Computed values

Q: What does PET-MAD-S 1.6 (machine-learned potential) give for zinc-blende AlSb?
A: The atomic volume is 30 Å3/atom.
In the lab, it shows a volume of 28.86 Å³/atom (diffraction).

Task: estimate the PBE+D3(BJ) result for WNb3Se7Te [P3m1] (ε_biax = +0.75% in the (0001) plane).
Answer: atomic volume 22 Å3/atom

Task: estimate the LAK result for WTeO6 [Pmmn] (remark: doubtful: it includes the strain energy of another functional's geometry).
Answer: enthalpy of formation -1.5 eV/atom

Task: estimate the rev-vdW-DF2 result for Ge2TiSbTe5 [P3m1] (uniaxially strained by -3% along [11-20]).
Answer: net spin moment 0.1 Bohr magnetons per atom